MgLi4P2 (space group P42/mnm) was studied in r2SCAN, where its density ρ equals 1.820 g/cc, its ⟨d$_{NN}$⟩ equals 2.454 Å, its unit cell dimension a equals 7.034 Å, its lattice constant c equals 4.205 Å and its average of the 9 shortest interatomic distances from the Li site equals 2.630 Å.
Pd3TaTeSe7 (space group Pm) was studied in LDA, where its N(E) within ~0.4 eV of E$_F$ equals 0.409 states/eV per atom.
When Mn3Si (Fm-3m) at ambient pressure is measured, the ordered moment is 0.19 μB (single crystal, for Mn, single-crystal neutron diffraction). Mn$_3$Si (space group Pm$\bar{3}$n, #223) (at 4 GPa) was studied in LDA, where its N(E) within ~0.2 eV of E$_F$ equals 1.486 states/eV per atom, its electron spin polarization in an energy window around E$_F$ equals 24.84 % and its maximum local spin moment equals 0.386 Bohr magnetons.
Within SOGGA, TlRhCrO$_6$ (space group P312, #149) is found to have a cell volume per atom of 11 Å3/atom.
TiNbGa2As2 (space group P4mm) was studied in PBEsol, where its enthalpy of formation equals -0.5 eV atom⁻¹.
Hf$_2$TiPd$_2$Ni$_2$Sb$_4$ (space group Pm, #6) (at 4 GPa) was studied in r2SCAN, where its distance from antimony to the furthest atom in its first coordination sphere equals 3.063 Å and its volumetric change equals -3.143 %.
Fe$_4$Pd$_4$Ni$_5$ (space group I4/m, #87) was studied in PET-OMat-S (machine-learned potential) (remark: without LO-TO splitting), where its highest phonon wavenumber at q = 0 (without LO–TO splitting) equals 256 cm-1.
RaPtCl$_6$ (space group R$\bar{3}$m, #166) (+0.75% biaxial strain in the (0001) plane) was studied in LAK, where its median photon energy of the optical transitions equals 7.611 eV.
C6H22Br4N2Sn (space group P-1) (at 2 GPa) was studied in r2SCAN, where its conduction-band effective mass equals 1.05 mₑ.
Within SevenNet-l3i5 (machine-learned potential), Pt$_2$RhCoAl$_4$ (space group Cmmm, #65) is found to have an enthalpy of formation of -0.9 eV atom⁻¹.
C8H20AsLiO4 (space group C2/c) (at 3 GPa) was studied in GW (G0W0 from r2SCAN), where its calculated band gap equals 2.1 eV.
SrRh$_2$O$_6$ (space group P$\bar{3}$1m, #162) was studied in r2SCAN-L (remark: doubtful), where its cell volume per atom equals 14 Å3/atom.
Within PBEsol, Co$_3$Au$_3$Sn$_2$ (space group Pm, #6) (-1% uniaxial strain along [010]) is found to have a magnetic moment of 0.0 μB/atom.
Within HSE06, NbNi$_7$ (space group P$\bar{6}$m2, #187) is found to have a lowest optical phonon frequency at Γ (imaginary shown as negative) of 110.2 cm-1.
Experiment gives unstrained Cr3B4 (Immm) a volume of 8.20 Å³/atom (diffraction). Within PET-MAD-S 1.6 (machine-learned potential), Cr$_3$B$_4$ (space group Immm, #71) (-0.8% uniaxial strain along [001]) is found to have a cell volume per atom of 8 Å3/atom.
Within HSE06, Sc$_5$Ta$_4$S (space group I4/mmm, #139) is found to have a cell volume per atom of 21 Å3/atom.
TiAl3-type VPt$_3$ (-1.5% biaxial strain in the (100) plane) was studied in PBEsol+DMFT, where its maximum dynamically screened moment of a d shell in the paramagnetic state equals 0.619 Bohr magnetons, its largest instantaneous d-electron local moment equals 1.958 Bohr magnetons and its quasiparticle mass renormalization equals 1.360.
RuPt$_4$Ni$_3$ (space group I4/mmm, #139) was studied in WC, where its magnetic moment equals 0.3 μB/atom.
Within r2SCAN+D3(BJ), CH$_8$N$_4$O$_4$S (space group P$\bar{1}$, #2) (at 0.5 GPa) (remark: doubtful) is found to have an orientationally averaged effective hole mass (harmonic average) of 4.811 mₑ.
In experiments on unstrained CuInS2 (I-42d), the volume is 21.22 Å³/atom (diffraction). CuAu-ordered CuInS$_2$ (space group P$\bar{4}$m2, #115) (-1% uniaxial strain along [110]) was studied in MS2, where its cell volume per atom equals 21 Å3/atom.
Within GW (G0W0 from PBEsol), Ba2La2O5 (space group P21/c) (-0.75% biaxial strain in the (001) plane) (remark: doubtful: the step to a band edge, which was taken from another method's bands, may not hold here) is found to have a calculated direct band gap of 5.491 eV.
BaYCo$_4$P$_4$ (space group P4/mmm, #123) (at 3 GPa) was studied in PBEsol+DMFT, where its maximum dynamically screened moment of a d shell in the paramagnetic state equals 0.233 Bohr magnetons, its largest instantaneous d-electron local moment equals 1.386 Bohr magnetons and its quasiparticle mass renormalization equals 1.392.
Fe$_3$AlSiGe (space group P4mm, #99) was studied in AM05 (remark: doubtful: it includes the strain energy of another functional's geometry), where its ΔE vs. P4/mmm order equals -6.160 meV atom⁻¹.
Within r2SCAN, EuLiP (space group P6$_3$/mmc, #194) is found to have a cell volume per atom of 20 Å3/atom.
Zr$_4$Ni$_4$Si$_3$Ge (space group Pm, #6) was studied in r2SCAN+rVV10, where its N(E) within ~0.4 eV of E$_F$ equals 0.424 states/eV per atom.
Within HSE06, Lu5FeAg4 (space group P4/mmm) is found to have a magnetic moment of 0.3 μB/atom.
MgMn$_5$Se$_6$ (space group P$\bar{6}$2m, #189) was studied in r2SCAN, where its magnetic moment equals 2.1 μB/atom.
InGa$_3$BAs$_5$ (space group R3m, #160) (at 4 GPa) was studied in mBEEF, where its cell volume per atom equals 21 Å3/atom.
Measurements on ZrO2 (phase not stated) find a band gap of 5.7 eV (approximate). anatase-type ZrO2 (space group I41/amd) was studied in HSE06, where its calculated band gap equals 5.6 eV.
Experimentally, unstrained C14H8S2 (P21/c) has an optical gap of 3.25 eV (powder, absorption edge in diffuse reflectance). C14H8S2 (space group P21/c) (on the lattice of C14H8Se2) was studied in PBEsol+D3(BJ), where its calculated band gap equals 2.6 eV.
Within LDA, AuSbTe$_2$ (space group Amm2, #38) is found to have an enthalpy of formation of 0.0 eV atom⁻¹.
Within r2SCAN, Pd$_2$CuSn (space group Fm$\bar{3}$m, #225) is found to have a cell volume per atom of 15 Å3/atom.